Simulation summary

Sn3Ge2Si7 [Cm] / LDA / electronic density of states near the Fermi level (within about 0.4 eV) 0.112 states/eV per atom
copper scandium oxide (CuScO2) [C2/m, monoclinic] / HSE06 / calculated band gap 3.63 eV; vs experiment: CuScO2 (3-layer polytype, R-3m): optical gap 3.88 eV (powder, UV-vis absorption spectra)
In4As3Sb [R3m, rhombohedral] / MACE-MPA-0 (machine-learned potential) / formation energy per atom -0.20 eV per atom
ScInZr4N6 [C2/m] / PET-OMat-S (machine-learned potential) / average volume per atom 12.2 Å3/atom
CoSi [Pnma], -1.2% biaxial strain in the (001) plane / HSE06 / calculated band gap 0.00 eV
Ba2SrZnS4 [P2/m] / r2SCAN+SOC / me* 0.26 m_0
LaPrPt10 [Immm] / PBEsol / net magnetic moment μ 0.15 Bohr magnetons per atom
Sn2TiSiO6 [R3, rhombohedral] / SCAN+rVV10 (remark: doubtful: it includes the strain energy of another functional's geometry) / formation energy per atom -2.48 eV per atom
Zr3CuZn2 [P4/mmm, tetragonal] / MACE-MPA-0 (machine-learned potential) (remark: without LO-TO splitting) / highest Γ-point phonon frequency 171 1/cm
Ca2AuMg [P4/mmm, tetragonal] / PET-OMAD-S (machine-learned potential) / B0 38 GPa
Rb3K3Hg3Te2Se [Imm2, orthorhombic], at a pressure of 3 GPa / PBEsol (remark: without LO-TO splitting) / highest Γ-point phonon frequency 144 1/cm
Sr2Bi2S7 [Imma, orthorhombic] / r2SCAN / calculated density 4.657 g/cm3 / average distance from each atom to its closest neighbor 2.707 Å / a-axis lattice constant 10.27 Å / b-axis lattice constant 10.84 Å / unit-cell parameter c 10.47 Å / d_avg (S site to first-shell neighbours) 2.626 Å
Rb2Cu2HfS4 [C222] / PET-OMat-S (machine-learned potential) / B0 29 GPa
RbCsZn2As2 [P-3m1] / HSE06 / formation energy per atom -0.52 eV per atom
Rh7Al [Fm-3m, cubic] / optB86b-vdW / electronic density of states near the Fermi level (within about 0.2 eV) 0.996 states/eV per atom / shear modulus (VRH average) 143.8 GPa / Hill Young's modulus EH 364.0 GPa / C11 390.1 GPa / C12 193.3 GPa / C44 185.4 GPa
Rh2CdIn3 [Fmmm, orthorhombic] / TPSS / electronic density of states near the Fermi level (within about 0.2 eV) 0.481 states/eV per atom
rock-salt PbSe [Fm-3m] / DD-r2SCANH+SOC / calculated band gap 0.16 eV; vs experiment: band gap 0.28 eV (cubic)
Mg3Zn3S4Te2 [P3m1] / r2SCAN (remark: without LO-TO splitting) / highest Γ-point phonon frequency 403 1/cm
Ta2FeCoNi4 [Cmmm, orthorhombic] / EAM (force field) / vt (polycrystal) 2.522 km s⁻¹ / θD from elastic constants 368.2 K
Al3PAsSb [Cm, monoclinic] / PBEsol / formation energy per atom -0.32 eV per atom
TiTa2SiC4 [P3m1, trigonal] / LDA / electronic density of states near the Fermi level (within about 0.2 eV) 0.286 states/eV per atom
D03 Fe3Ga / r2SCAN+SOC / net magnetic moment μ 1.92 Bohr magnetons per atom
Ru2Al3 [I4/mmm, tetragonal] / HSE06 (remark: without LO-TO splitting) / highest Γ-point phonon frequency 420 1/cm
BaCuSn3 [I4mm, tetragonal] / HISS / electronic density of states near the Fermi level (within about 0.4 eV) 0.224 states/eV per atom